Simulation summary

tetragonal BaCoGa₆(201) (No. 123), no spin by DFT-PBEsol → γ_surf 0.97 J m⁻²
rhombohedral U₄Hf₃P₈ (No. 166) by DFT-r2SCAN → volume 21.4 Å^3/atom
tetragonal TlAg₂Se₂(114) (No. 139), slab: large by DFT-r2SCAN → *COOH adsorption energy ΔE from r2SCAN -0.15 eV, *HCOO adsorption energy ΔE from r2SCAN -0.44 eV, r2SCAN adsorption energy difference (COOH minus HCOO) 0.29 eV
tetragonal HgB₄As₄S(301) (No. 82) by r2SCAN+rVV10 (remark: may be polar) → γ_surf 0.74 J m⁻²
tetragonal GeSe₂ (germanium(IV) selenide) (No. 137) by DFT-r2SCAN → density 3.93 g/cm^3, formation energy with respect to competing phases 38 meV/atom, cohesive energy of the solid 3.25 eV atom⁻¹; vs observed: GeSe2 (layered, α-GeS2 type, P21/c): density 4.39 g/cm³; GeSe2 (phase not stated): cohesive energy 3.14 eV per atom (heats of formation)
tetragonal La₁₀Al₂N₅ (No. 123) by DFT-r2SCAN → ΔHf -1.04 eV atom⁻¹
tellurite (tellurium(IV) oxide) by DFT-HSE06 → calculated smallest direct band-gap energy Eg,dir 3.29 eV; vs observed: optical gap 3.7 eV (optical absorption)
tetragonal FeNb₂O₃(210) (No. 123) by DFT-PBEsol → γ_surf 1.70 J m⁻²
trigonal ZrSn₂S₆ (No. 162) by r2SCAN+rVV10 → calculated smallest direct band-gap energy Eg,dir 1.07 eV
tetragonal InPO₄ (indium(III) phosphate) (No. 141) by DFT-r2SCAN → density 5.28 g/cm^3, formation energy with respect to competing phases 38 meV/atom, cohesive energy of the solid 5.07 eV atom⁻¹; vs observed: InPO4 (orthorhombic, Cmcm): density 4.828 g/cm³
tetragonal Ni₃Si (trinickel silicide) (No. 82), (110) surface by RPBE → RPBE adsorption energy of H -0.25 eV, adsorption energy of OH calculated with the RPBE functional -0.18 eV, RPBE adsorption energy of H relative to that of OH -0.07 eV
Cu3Mn2Ta2O12 (Pn-3), (100) surface by r2SCAN+U → γ_surf 1.33 J m⁻²